Simulation summary

compound; symmetry; case; theory; atomic volume [Å^3/atom]; experiment
magnesium zinc oxide (MgZn2O3); Imm2, no. 44; under biaxial strain of +1% in the (001) plane; DFT (PBE); 12.4; -
rocksalt sodium bromide; Fm-3m, no. 225; at a pressure of 4 GPa; DFT (PBE); 23.8; NaBr (Fm-3m) at ambient pressure: volume = 26.64 Å³/atom (diffraction)